DFT results

compound, symmetry, system, method, remark, result, observed
Gd3InO6, R-3, -, hybrid DFT (HSE06), -, average volume per atom 15 Å^3/atom, -
ZrMnSi₂, Immm, (001) surface plane, DFT (r2SCAN), -, surface energy per unit area 2.0 J/m², -
ThSi2, P6/mmm, -, DFT (r2SCAN), -, mass density 7.81 g cm⁻³; formation energy ΔEcp relative to the most competing phases -30 meV atom⁻¹; atomization energy per atom 5.72 eV/atom; Fermi-level density of states 0.43 per eV per atom, "density = 7.828 g/cm³ (hexagonal, X-ray)"
rock-salt LaBi, -, -, the relaxation of a second structure type (r2SCAN), -, DFT energy gap shift ΔEg on adopting the sphalerite (B3) structure 1.48 eV; (VZB − V_initial)/V_initial 36.4 %, -
CaSnO3, Pnma, -, hybrid DFT (HSE06), -, calculated band gap 4.2 eV, optical gap = 4.44 eV (perovskite)
ThNbC₂, R3̄m, -, derived from the RPA on the volume (on r2SCAN's orbitals), -, mass density ρ within the random phase approximation (RPA) 9.94 g cm⁻³, -
TeSe2, C2, (20-1) surface, r2SCAN+rVV10, -, surface energy per unit area 0.3 J/m², -
ordered In₀.₅Al₀.₅Sb, P4̄m2, (113) surface plane, r2SCAN+rVV10, -, surface energy per unit area 0.7 J/m², -
Ti3SbN, Cmcm, -, DFT (r2SCAN), -, bulk elastic modulus 152 GPa, -
RbTlGeS₃, C2/m, (111̄) surface plane, r2SCAN+rVV10, -, surface energy per unit area 0.2 J/m², -
Pd₃Te₈, R3̄, -, DFT (r2SCAN), -, G-modulus 29 GPa; Young's modulus E 76 GPa, -
C₁₂TeF₁₀, P2₁, -, r2SCAN+rVV10, -, magnetic moment per atom 0.0 Bohr magnetons per atom, -
TaPd, P4/nmm, (001) surface plane, DFT (r2SCAN), -, surface energy per unit area 1.9 J/m², -
CrTiO₄, P2₁/c, start: HSE06, G₀W₀@HSE06, -, Eg (G0W0/HSE06) 1.26 eV; G0W0/HSE06 lowest spin-allowed direct bandgap 1.28 eV; energy separation between spin-up and spin-down conduction band minima from one-shot GW on HSE06 1.69 eV; exchange splitting of the valence band maximum from G0W0 on top of HSE06 0.24 eV, -
Cu2TcI6, P21/c, -, DFT (r2SCAN), -, "maximum local magnetic moment 2.27 μ_B; net magnetization 0.00 T; lowest energy among non-FM spin configurations, referenced to FM -22 meV per magnetic atom", -
CaCr₄C₄, I4/m, (100) surface plane, DFT (r2SCAN), -, surface energy per unit area 1.8 J/m², -
InAsTe₃, R3m, -, hybrid DFT (HSE06), without spin-orbit coupling, calculated band gap 0.2 eV, -
Fe8Si, I4/mmm, -, DFT (r2SCAN), -, mass density 7.47 g cm⁻³; formation energy ΔEcp relative to the most competing phases 80 meV atom⁻¹; atomization energy per atom 4.70 eV/atom; Fermi-level density of states 0.58 per eV per atom, -
MoAlB MAB phase, -, -, DFT (r2SCAN), -, bulk elastic modulus 225 GPa, "bulk modulus = 232.9 GPa (layered orthorhombic MoAlB, ceramic, 300 K, resonant ultrasound spectroscopy)"
Fe2GaSi, P4/mmm, -, DFT (r2SCAN), -, formation energy per atom -0.1 eV/atom, -
GaNb₃O₉, C2/c, -, hybrid DFT (HSE06), -, calculated band gap 4.9 eV, -
FeVO4, I41md, -, r2SCAN+U, -, weak ferromagnetic magnetization μ_0M 0 mT, -
MoIr₇, Fm3̄m, (111) surface plane, DFT (r2SCAN), -, surface energy per unit area 2.5 J/m², -
Rh₂Zn₅, R3̄m, -, DFT (r2SCAN), -, mass density 9.23 g cm⁻³; formation energy ΔEcp relative to the most competing phases 49 meV atom⁻¹; atomization energy per atom 2.97 eV/atom; Fermi-level density of states 0.20 per eV per atom, -
KBa₄B₃N₆, Im3̄m, -, hybrid DFT (HSE06), -, calculated band gap 3.1 eV, -
Sr₃CdO₄, Pm3̄m, -, DFT (r2SCAN), -, magnetic moment per atom 0.0 Bohr magnetons per atom, -
Pb₃O₄, Pbam, -, r2SCAN+rVV10, -, calculated band gap 1.3 eV, "Pb3O4 (red lead, P42/mbc): band gap = 2.25 eV"
RhSbAs, P2₁/c, -, r2SCANh, -, calculated band gap 0.8 eV, "band gap = 0.4 eV (ceramic, 300 to 500 K, thermal gap, approximate, resistivity vs temperature)"
AlSiSe, R3̄m, -, DFT (r2SCAN), -, bulk elastic modulus 28 GPa, -
Nb₆Mo₅Ir, Immm, -, DFT (r2SCAN), -, mass density 10.27 g cm⁻³; formation energy ΔEcp relative to the most competing phases -1 meV atom⁻¹; atomization energy per atom 6.40 eV/atom; Fermi-level density of states 0.53 per eV per atom, -
Ca₅Si₃F, I4/mcm, (102) surface plane, DFT (r2SCAN), -, workfunction 3.0 eV, -
Sc₂TeSe₂, Fddd, "light: lamp, lifetime: 1, gap: HSE06, bands: semilocal", "HSE06, with r2SCAN's spin-orbit correction", -, calculated band-gap energy (Eg) in the PV cell 0.63 eV, -